Computed values

formula	symmetry	system	experiment	theory	remark	result
Mg5CuO6	C2/m	-	-	SevenNet-0 (machine-learned potential)	without LO-TO splitting	highest Γ-point phonon frequency 595 cm^-1
tetragonal MgCdPb$_2$O$_4$	P4mm	-	-	PBEsol	-	volume 16.1 Å^3/atom
orthorhombic HfMoN$_2$	Pnnm	+1% uniaxial strain along [010]	-	PBE	-	electronic density of states near the Fermi level (within about 0.2 eV) 0.409 states/eV per atom
trigonal CuSb$_2$GaTe$_5$	P3m1	-	-	rVV10	-	formation energy from the elements -0.08 eV/atom
trigonal LaBiGa$_2$O$_6$	P$\bar{3}$m1	-	-	PBE	-	lowest ω$_{opt}$(Γ) (< 0 if imaginary) 59.38 cm^-1
monoclinic Ge$_4$SSe$_2$Te	Pm	+2% uniaxial strain along [100]	-	rev-vdW-DF2	-	volume 24.5 Å^3/atom
trigonal VMoN$_2$	P$\bar{3}$m1	-1.2% biaxial strain in the (0001) plane	-	PBEsol	-	relative change in the (0001) interplanar spacing 0.562 %
tetragonal Pb$_2$ZrTiO$_6$	P4/mmm	-	-	HSE06	-	theoretical direct band gap 2.889 eV
trigonal Pb$_3$S$_2$Se	P31m	-	-	PET-OMat-S (machine-learned potential)	without LO-TO splitting	highest Γ-point phonon frequency 200 cm^-1
cubic Zr$_3$Sn	Fm$\bar{3}$m	+1.5% uniaxial strain along [111]	unstrained Zr3Sn (A15, Pm-3n): band gap 0 eV (a metal, no gap)	PBE	-	theoretical E$_{gap}$ 0.00 eV
rhombohedral GaAlO$_3$	R3c	-	GaAlO3 (alloy, R-3c): band gap 6.45 eV (film, XPS energy-loss onset)	PBE+D3(BJ)	-	theoretical E$_{gap}$ 3.97 eV
Ca2MgPdHg	Imm2	-	-	PBEsol	-	crystal density 5.614 g cm⁻³; average nearest-neighbor distance ⟨d$_{NN}$⟩ 2.897 Å; a-axis length 4.392 Å; b-axis length 8.929 Å; c 6.207 Å; mean distance d$_{avg}$ of the 3 nearest atoms from the Hg site 2.852 Å
trigonal V$_2$SSe$_2$	P$\bar{3}$m1	at 4 GPa	-	LDA	-	magnetization M 0.00 μ_B/atom
Ni	-	-	bulk modulus 180 GPa (fcc, approximate value)	revPBE	-	bulk elastic modulus 182 GPa
α-PbO2-type TiO$_2$	-	+1.6% uniaxial strain along [001]	unstrained TiO2 (rutile, P42/mnm): highest zone-centre phonon 826 cm⁻¹ (B2g, highest Raman-active mode)	PBE	without LO-TO splitting	highest Γ-point phonon frequency 780 cm^-1
WO3	Pm-3m	+2.4% uniaxial strain along [111], other dimensions held	unstrained WO3 (phase not stated): band gap 2.8 eV (orthorhombic)	PBE	-	theoretical E$_{gap}$ 0.55 eV